Computed values

GaAlP2 (space group P-4m2), -2% biaxial strain in the (001) plane
functional: SevenNet-0 (machine-learned potential)
volume: 20.5 Å³/atom

SrZn2Sb2 (space group P-3m1)
functional: r2SCAN
computed band gap: 0.00 eV
measured: band gap 0.27 eV (polycrystal, thermal gap from the Seebeck maximum)

Be4Te3S (space group P-43m)
functional: LDA
remark: doubtful: it includes the strain energy of another functional's geometry
energy of mixing from BeTe and BeS in the F-43m structure: 65.88 meV/atom

TaNbC (space group P3m1)
functional: LDA
density of states within about 0.2 eV of the Fermi level: 0.331 states/eV per atom

cubic BAs (space group F-43m)
functional: PET-MAD-S 1.6 (machine-learned potential)
mean lattice thermal conductivity at 300 K: 1242 W/(m K)
mean lattice thermal conductivity at 300 K with a single isotope of each element: 1424 W/(m K)
measured: thermal conductivity 1160 W/(m K) (zincblende, single crystal, 298 K, natural boron, highest of many spots, time-domain thermoreflectance)

copper, under biaxial strain of +1.5% in the (001) plane
functional: r2SCAN
density of states within about 0.2 eV of the Fermi level: 0.286 states/eV per atom
mean Fermi velocity: 11.39 10⁵ m/s
Drude plasma energy (mean over directions): 9.230 eV
Drude plasma energy (in the basal plane): 9.239 eV
Drude plasma energy (along c): 9.212 eV
resistivity times mean free path, ρλ (mean over directions): 6.622 10⁻¹⁶ Ω m²
measured: unstrained Cu (Fm-3m): plasma energy 9 eV (approximate, Drude plasma energy), plasma energy 8.8 eV (Drude fit to optical data)

cubic boron monophosphide, +1.5% uniaxial deformation along [111], cell otherwise fixed
functional: GW (G0W0 from PBE)
computed smallest direct gap: 4.087 eV
measured: BP (F-43m): smallest direct gap 4.25 eV (film, photo- and electroreflectance)

smithsonite (zinc(II) carbonate) (space group R-3c), under 10 GPa
functional: PBEsol
change in volume: -6.601 %

fluorite-type strontium dichloride
functional: GW (G0W0 from PBE)
computed band gap: 7.74 eV
measured: band gap 7.5 eV

W2Mo (space group P-3m1)
functional: MACE-MPA-0 (machine-learned potential)
volume: 15.9 Å³/atom

TaMoN (space group R3m)
functional: PW91
density of states within about 0.2 eV of the Fermi level: 0.596 states/eV per atom
mean Fermi velocity: 4.019 10⁵ m/s

NiAs-type SnCu (space group P63/mmc)
functional: PBEsol
density of states within about 0.2 eV of the Fermi level: 0.329 states/eV per atom
mean Fermi velocity: 11.60 10⁵ m/s
shear modulus (Hill average): 39.47 GPa
Young's modulus (Hill average): 103.5 GPa
elastic constant C11: 132.7 GPa
elastic constant C12: 84.11 GPa

GaBAs2 (space group P-4m2), +2.4% (001) biaxial strain, out-of-plane dimension fixed
functional: r2SCAN
energy relative to the unstrained cell: 13.96 meV/atom
mean in-plane stress, positive in tension: 4.919 GPa

Lu (space group P63/mmc), at 8 GPa
functional: r2SCAN
remark: without LO-TO splitting
highest zone-center phonon: 153 cm-1

Cs3RbCl4 (space group Pm-3m)
functional: LDA
volume: 36.8 Å³/atom

hafnium monocarbide (space group Fm-3m), constrained to the NbC lattice
functional: r2SCAN
electron-phonon coupling constant λ: 0.150
electrons' mean free path at 300 K: 35.95 nm